PET-OMat-S (machine-learned potential) gives GaAl3BAs5 in R3m (-2.25% (0001) biaxial strain, out-of-plane dimension fixed) an elastic strain energy of 12.30 meV per atom and an avg. in-plane stress (+ = tension) of -4.232 GPa.
rSCAN gives the zirconium titanium platinum silicide ZrTi2Pt3Si3 in P3m1 (remark: doubtful: it includes the strain energy of another functional's geometry) an enthalpy of formation of -1.03 eV/atom.
r2SCAN+SOC predicts that LaAuSe2 in Pnnm (-1.5% biaxial strain in the (010) plane) has an elastic strain energy of 1.308 meV per atom and an avg. in-plane stress (+ = tension) of -0.490 GPa.
DFT-HSE06 gives the tantalum titanium nitride TaTiN2 in Pmn21 (remark: doubtful: it includes the strain energy of another functional's geometry) an enthalpy of formation of -1.06 eV/atom.
DFT-HSE06 predicts that AgCdHgGaTe4 in I-4 has a volume per atom of 33.1 Å³/atom.
SG4 predicts that the francium rubidium hydride Fr2RbH3 in I4/mmm (-3% (100) biaxial strain, out-of-plane dimension fixed) has an elastic strain energy of 4.711 meV per atom and an avg. in-plane stress (+ = tension) of -0.810 GPa.
GAM predicts that the Hf-Ti-Ga compound HfTi2Ga in Pmmm has a DOS near E_F (about ±0.2 eV) of 1.429 states/eV per atom, an average Fermi velocity of 2.094 10⁵ m/s, an intraband plasma frequency ω_p (isotropic average) of 3.921 eV and a ⟨ρλ⟩ (orientational average) of 9.666 10⁻¹⁶ Ω m².
DFT-r2SCAN gives Ga4PAs2Sb in I-42m a volume per atom of 23.5 Å³/atom.
PET-OMAD-S (machine-learned potential) gives Ta6AgAu3 in Amm2 a volume per atom of 17.2 Å³/atom.
DFT-r2SCAN predicts that Sc6Se5S in P-62m has a crystal density of 4.772 g/cc, an average nearest-neighbor distance ⟨d_NN⟩ of 2.678 angstrom, a length of lattice vector a of 6.536 angstrom, a lattice parameter c of 6.552 angstrom, an average distance between S and its 6 nearest neighbours of 2.639 angstrom and an average distance between Se and its 6 nearest neighbours of 2.745 angstrom.
DFT-HSE06 gives the Y-Cu-Pb compound YCuPb5 in P4/mmm an enthalpy of formation of -0.11 eV/atom.
SevenNet-l3i5 (machine-learned potential) gives the vanadium tin oxide VSnO2 in R-3m a frequency of the lowest Γ-point optical mode (negative values denote imaginary frequencies) of 59.03 cm-1.
r2SCAN+D3(BJ)-ATM gives the magnesium zinc selenide MgZn3Se4 in Pm a harmonic mean of the directional hole effective masses of 0.403 mₑ.
Stillinger-Weber (force field) gives CdZn3Te4 in R3m a volume per atom of 29.7 Å³/atom.
PET-OMAD-S (machine-learned potential) gives the indium gallium phosphide In5Ga2P7 in R3m an enthalpy of formation of -0.23 eV/atom.
optB88-vdW predicts that ScGaTe3 in Cmc21 has an enthalpy of formation of -0.82 eV/atom.
DFT-r2SCAN predicts that the barium strontium nickel silicide BaSr3Ni4Si4 in I4mm ((100) biaxial strain, ε = +0.75%) has a computed band gap of 0.00 eV.
MS2 gives Y3PS2 in P-3m1 an enthalpy of formation of -2.07 eV/atom.
DFT-r2SCAN gives MgCdSSe in R3m (-2.25% (0001) biaxial strain, out-of-plane dimension fixed) an average nearest-neighbor distance ⟨d_NN⟩ of 2.489 angstrom, a minimum distance from S to its nearest neighbors of 2.453 angstrom and a longest S–neighbour distance in the first coordination sphere of 2.516 angstrom.
DFT-r2SCAN predicts that the strontium oxide SrO4 in C2/c has a crystal density of 4.074 g/cc, an average nearest-neighbor distance ⟨d_NN⟩ of 1.575 angstrom, a length of lattice vector a of 4.903 angstrom, a b lattice parameter of 7.947 angstrom, a lattice parameter c of 6.356 angstrom and a conventional unit-cell parameter β of 93.67 deg.
DFT-HSE06 predicts that AgCd2InS4 in I-42m (at 6 GPa) has a frequency of the lowest Γ-point optical mode (negative values denote imaginary frequencies) of 31.15 cm-1.
Experiment gives unstrained Sr2InTaO6 (P21/c) a band gap of 3.84 eV (powder, diffuse reflectance). DFT-HSE06 gives the strontium indium tantalum oxide Sr2InTaO6 in Fm-3m (lattice parameters set to Sr2FeTaO6 values) a computed direct band gap of 6.302 eV.
r2SCAN+rVV10 gives β-Y2Si2O7 (remark: doubtful: it includes the strain energy of another functional's geometry) an enthalpy of formation of -3.60 eV/atom.
r2SCANh gives CsNa2BiBr6 in R3 (+1.2% biaxial strain in the (0001) plane) a computed band gap of 4.46 eV.
DFT-r2SCAN predicts that the V-Pd compound VPd in Pmma (uniaxial strain ∥ [100]: +1.5%) (remark: without LO-TO splitting) has a highest-frequency Γ mode without LO–TO splitting of 233 cm-1.
MN12-SX predicts that BeZnGe2As4 in I-4 (-0.5% uniaxial strain along [110]) has a computed direct band gap of 1.209 eV.
DFT-PBEsol predicts that CdAl4As4S in R3m (+1% biaxial strain in the (10-10) plane) (remark: without LO-TO splitting) has a highest-frequency Γ mode without LO–TO splitting of 438 cm-1.
revTPSS predicts that Na3CrH6 in R-3 has a highest spin moment of any atom of 2.903 μB.
TM gives Li3NbS3Te in R3m (remark: doubtful: the cell isn't fully relaxed) a volume per atom of 27.6 Å³/atom.
PET-MAD-S 1.6 (machine-learned potential) predicts that the Sc-Ni-Au compound ScNi4Au in F-43m (uniaxial strain ∥ [111]: +1.2%) has a frequency of the lowest Γ-point optical mode (negative values denote imaginary frequencies) of 114.3 cm-1.
PET-OMAD-S (machine-learned potential) gives the indium gallium nitride InGa2N3 in Imm2 (at 2.5 gigapascals) a volume per atom of 12.5 Å³/atom.
DFT-HSE06 predicts that AgIn3P2Se2 in P-4m2 has a computed direct band gap of 0.946 eV.